Simulation summary

compound  space group  system  theory  volume [Å³ per atom]  lab value
BaO6SrTa2  P4/mmm  -  GGA-PBE  13.6  -
BaFeO3  Pm-3m  -  GGA-PBE  12.3  BaFeO3 (R3m): volume 13.08 Å³/atom (293 K, diffraction)
ordered Hf0.75Zr0.25O2  P-42m  -1% strain applied along the [001] axis  DFT-LDA  10.5  -
ReSnS2Te2  Imm2  -0.5% biaxial strain in the (100) plane  GGA-PBEsol  27.0  -
SnSi3Ge4  P3m1  -  GGA-PBE  23.8  -
GeO8SiSn2  Cmmm  -  GGA-PBE  10.7  -
HfZrSnO6  P3m1  -  r²SCAN  10.9  -
Cd5PbS3Se3  Cm  -  r²SCAN  28.5  -
MoS2Se2W  P3m1  -  DFT-LDA  18.2  -
CsF6KSi  F-43m  +1.5% strain applied along the [110] axis  PET-OMAD-S (machine-learned potential)  17.6  -
ordered Ga0.125Al0.875As  P-4m2  biaxial ε∥ = +3%, (001) plane  GGA-PBEsol  23.5  -
ordered KCl0.5Br0.5  P4/mmm  -  RPBE  38.4  -
rutile O2Sn  P42/mnm  -  MACE-MPA-0 (machine-learned potential)  12.5  volume 11.92 Å³/atom (diffraction)
tetragonal Si2W  I4/mmm  -1.5% strain applied along the [100] axis  rSCAN  13.3  unstrained Si2W (I4/mmm): volume 13.48 Å³/atom (diffraction)
ordered Sn0.2Si0.8C  Cm  +1% strain applied along the [010] axis  GGA-PBEsol  11.4  -
CCrNTi  R3m  -  revPBE  9.6  -